DFT results

Task: estimate the r²SCAN result for Nb₂PtAl [Fm3̄m].
Answer: net magnetic moment μ 0.32 μB per atom

Q: What does r²SCAN give for BaTiO₃ [I4cm]?
A: The total (electronic + ionic) dielectric constant is 102.4.
Experiment gives BaTiO3 (P4mm) a static permittivity of 1700 (ceramic, 298 K).

Q: What does r2SCAN+rVV10 give for LiCa3N [P63/mmc]?
A: The theoretical density is 1.69 g/cm3, the formation energy with respect to competing phases is 31 meV/atom, the crystal binding energy relative to isolated atoms is 3.15 eV per atom and the DOS at the Fermi level is 0.48 per eV per atom.

Q: What does HSE give for antiperovskite Rb₃OBr?
A: The calculated direct gap Eg^dir is 1.61 eV.

Q: What does r2SCAN+D4 give for Li3Ge4Cl11 [P-1]?
A: The net magnetic moment μ is 0.00 μB per atom.

Q: What does GGA-PBEsol give for NaMo₂S₄ [R3̄m] (wavelength: 633, thickness: 10)?
A: The lowest plasma energy Ep over electric-field directions is 1.97 eV, the Ep,mid/Ep,max of the three principal plasma energies is 1, the reflectivity at 633 nm is 29 %, the negative of the ratio of the real to the imaginary part of the permittivity at 633 nm is 0.00, the lightness in CIE L*a*b* colour space is 61 and the a* (redness/greenness) is 2.

Task: estimate the r²SCAN result for Ba₂AlTaO₆ [Fm3̄m].
Answer: net magnetic moment μ 0.00 μB per atom

Task: estimate the r²SCAN result for AgTaO₃ [R3̄c].
Answer: electronic dielectric constant 5.92, lowest Γ-point optical vibrational wavenumber 50 cm^-1, highest zone-centre vibrational frequency including the LO shift 927 cm^-1 and mean polar phonon frequency 55 cm^-1

Task: estimate the PET-OMat, on slabs that it relaxed and DFT didn't result for O2-LiCoO₂.
Answer: weighted surface energy of the Wulff shape (slabs relaxed by MLIP only) 1.10 J/m^2, area fraction of the dominant facet family in the Wulff shape (slabs relaxed by MLIP only) 56 %, flatness of the equilibrium crystal shape from slabs relaxed only with a machine-learned interatomic potential 1, elongation of the equilibrium crystal shape from slabs relaxed only with a machine-learning interatomic potential 1.11 and Wulff particle sphericity Ψ (slabs relaxed by MLFF only) 0.93

Task: estimate the a learned potential, on a structure that the potential relaxed and DFT didn't result for BaIn₄Te [Cmmm].
Answer: volume of the MLFF-optimized structure without DFT optimization 31.02 Å³/atom, formation energy from a machine-learning potential on its own relaxed structure without DFT relaxation -0.641 eV per atom and ML-potential decomposition energy (negative if stable, structure relaxed by the potential and not by DFT) 57 meV/atom

Q: What does r2SCAN+rVV10 give for C54 TiGe2 [Fddd]?
A: The calculated electronic band gap is 0.00 eV.
In experiments on TiGe2 (Fddd), the band gap is 0 eV (metallic, no gap).

Task: estimate the GGA-PBEsol result for Ca₂Pd₂Zn [Immm].
Answer: square-wire resistivity ρ (w = 8 nm, T = 300 K) 13.6 μΩ·cm

Q: What does GGA-PBE give for MgAuSb [P6₃mc]?
A: The net magnetic moment μ is 0.00 μB per atom.

Task: estimate the r2SCAN+rVV10 result for BiSF [P2₁2₁2₁].
Answer: net magnetic moment μ 0.00 μB per atom

Q: What does r²SCAN give for ZrNbTlC [P6₃mc]?
A: The E_form is -0.57 eV per atom.

Q: What does r²SCAN give for KI2O5F [Pc]?
A: The max. thickness-shear k² is 35.9 %, the maximum effective transverse piezoelectric coefficient e31,f is 0.63 C m⁻² and the maximum energy harvesting figure of merit e31,f²/ε is 1.9 GPa.

Task: estimate the phonons alone in PBEsol, at 300 K result for WAl5 [P6322].
Answer: electron λ_mfp(300 K) 22.8 nm

Q: What does r²SCAN give for HfTaC₂ [R3̄m]?
A: The E_form is -0.93 eV per atom.

Task: estimate the GGA-PBE result for CsTiCuAs₂ [I4̄m2].
Answer: calculated electronic band gap 0.53 eV

Q: What does r²SCAN give for Ca4HF7 [Pm]?
A: The net magnetic moment μ is 0.00 μB per atom.

Task: estimate the r²SCAN result for Ta₅Mo₂Re [P4mm].
Answer: average volume per atom 16.8 Å³/atom

Q: What does phonons alone in r2SCAN, at 300 K give for Na₂Au [I4/mcm]?
A: The electron MFP at room temperature from r²SCAN is 31.4 nm.

Task: estimate the GGA-PBE result for Sc₃Zr₃CuPb₂ [P6̄2m].
Answer: maximum atomic magnetic moment μ_max 0.03 μ_B, volume magnetization μ0M 0.02 T and absolute spin polarisation at the Fermi level 1 %

Q: What does r2SCAN, for the best-conducting or the mean polarisation give for cubic perovskite SrIrO3 [Pm-3m]?
A: The energy of the lowest-lying plasmon mode for the most conducting or the mean polarization is 1.56 eV.

Task: estimate the r2SCAN+D4 result for Hg4As2BrCl [Pmma].
Answer: E_form -0.32 eV per atom

Q: What does r²SCAN give for ZrCl₃ [P6₃/mcm]?
A: The transparency bandwidth above the lowest plasmon energy is 2.53 eV, the chroma C* is 44, the lightness in CIE L*a*b* colour space is 61, the a* (redness/greenness) is 2, the b* (yellowness/blueness) is 44 and the lowest plasma energy Ep over electric-field directions is 0.06 eV.

Q: What does HSE give for NaAsS₂ [Pm]?
A: The calculated electronic band gap is 0.82 eV.
Experimentally, NaAsS2 (P21/c) has a band gap of 2.23 eV.

Task: estimate the r²SCAN result for RbPt₂S₃ [R3̄m].
Answer: theoretical density 6.47 g/cm3, formation energy with respect to competing phases -66 meV/atom and crystal binding energy relative to isolated atoms 4.32 eV per atom

Task: estimate the r²SCAN result for Hf₂PdGe₂ [I4/mmm].
Answer: E_form -0.27 eV per atom

Task: estimate the r2SCAN+rVV10 result for AuI [Cmme].
Answer: net magnetic moment μ 0.00 μB per atom

Q: What does GGA-PBE give for HfTiN₂ [I4₁/amd]?
A: The E_form is -1.66 eV per atom.

Q: What does r²SCAN give for Ba₃YbB₈S₁₆ [P422]?
A: The E_form is -1.09 eV per atom.